Calculations on Ir2Cu2Ag intermetallic (space group No. 12) with GGA-PBEsol (remark: doubtful: it relaxed to a cell whose proportions differ from the given one's by over 8%; without LO-TO splitting) yield a maximum zone-center phonon frequency (no LO-TO splitting) of 232 cm^-1.
With GGA-PBEsol, we obtain for MgScCu4 (space group F-43m) (+2% uniaxial strain along [111], other dimensions held) (remark: without LO-TO splitting) a maximum zone-center phonon frequency (no LO-TO splitting) of 298 cm^-1.
Measurements on HfO2 (P21/c) find a highest zone-centre phonon of 773 cm⁻¹ (Raman scattering). With GAM, we obtain for cubic hafnium oxide (space group No. 225) (remark: without LO-TO splitting) a maximum zone-center phonon frequency (no LO-TO splitting) of 566 cm^-1.
With PET-OMat-S (machine-learned potential), we obtain for NiTaF6 (space group Fm-3m) (remark: without LO-TO splitting) a maximum zone-center phonon frequency (no LO-TO splitting) of 683 cm^-1.